Simulation summary

We ran PET-OMAD-S (machine-learned potential) on In4BP4As (I-4m2, no. 119) (at a pressure of 1 GPa) and found that its volume per atom is 22.3 Å³/atom.
We ran MS-PBEl on ordered Ga0.75Al0.25P0.5Sb0.5 (P3m1, no. 156) and found that its volume per atom is 24.8 Å³/atom.
We ran DFT-r2SCAN on ordered In3Se0.5S1.5 (Pm, no. 6) and found that its volume per atom is 25.4 Å³/atom.
When B4CO4 (I-4, no. 82) is calculated with DFT-HSE06, the volume per atom is 6.6 Å³/atom.
Experimentally, unstrained ScTe (P63/mmc) has a volume of 24.71 Å³/atom (293 K, diffraction). When scandium monotelluride (P63/mmc, no. 194) (biaxially strained by +1.6% in the (0001) plane) is calculated with r2SCAN+SOC, the volume per atom is 25.8 Å³/atom.
We ran DFT-PBEsol on Ba2BiTaO6 (C2/m, no. 12) (biaxially strained by +3% in the (100) plane) and found that its volume per atom is 16.2 Å³/atom.
When CuPt4 (I4/m, no. 87) (biaxially strained by +1.6% in the (001) plane) is calculated with DFT-HSE06, the volume per atom is 14.7 Å³/atom.
When CaBi2O6 (P-31m) (-0.5% biaxial strain in the (0001) plane) is calculated with DFT-PBEsol, the volume per atom is 14.6 Å³/atom.
When CaCdAsCl (R-3m, no. 166) is calculated with HSE06+D3(BJ), the volume per atom is 23.8 Å³/atom.
When LiIrSe2 (R-3m, no. 166) is calculated with r2SCAN+D3(BJ), the volume per atom is 18.1 Å³/atom.
When B5N2P2As (Cm, no. 8) is calculated with DFT-r2SCAN, the volume per atom is 9.5 Å³/atom.
We ran DFT-r2SCAN on B2Al4N5P (P3m1, no. 156) and found that its volume per atom is 10.5 Å³/atom.